- Be2Al2CSe2S (Pmm2): DFT-HSE06 computed Eg^dir 2.81 eV
- CsRbAgTaTe4 (P-1): DFT-HSE06 computed Eg^dir 1.89 eV, computed Eg (with SOC) 1.79 eV
- ordered Ga0.5Al0.5N (Pmc2_1): DFT-HSE06 computed Eg^dir 4.38 eV
- lanthanum hafnate pyrochlore: DFT-HSE06 computed Eg^dir 5.98 eV, computed Eg (with SOC) 5.90 eV; vs experiment: La2Hf2O7 (Fd-3m): band gap = 5.6 eV (film, photoconductivity)
- Sr2ZrO4 (Pbca): DFT-r2SCAN computed Eg^dir 4.25 eV
- Ca2TiO4 (I4/mmm): B3LYP computed Eg^dir 4.05 eV, mass per unit volume 3.61 g cm⁻³, decomposition energy (negative if stable) 111 meV per atom
- PbBi4Nb2O11Te (Pmc2_1): DFT-HSE06 computed Eg^dir 1.96 eV
- beta-manganese selenide: DFT-HSE06 computed Eg^dir 3.22 eV; vs experiment: MnSe (F-43m): band gap = 3.4 eV (film)
- CaAl3(NO2)F12 (Cmcm): DFT-HSE06 computed Eg^dir 5.65 eV
- Ba3Al6Ge2O16 (C2): DFT-HSE06 computed Eg^dir 5.83 eV, computed Eg (with SOC) 5.75 eV
- HoRh3O6 (C2/m): DFT-HSE06 (remark: 4f levels left out) computed Eg^dir 3.39 eV
- BAsO3 (P2_12_12_1): HSE06+D3 computed Eg^dir 5.38 eV, mass per unit volume 3.48 g cm⁻³, decomposition energy (negative if stable) 30 meV per atom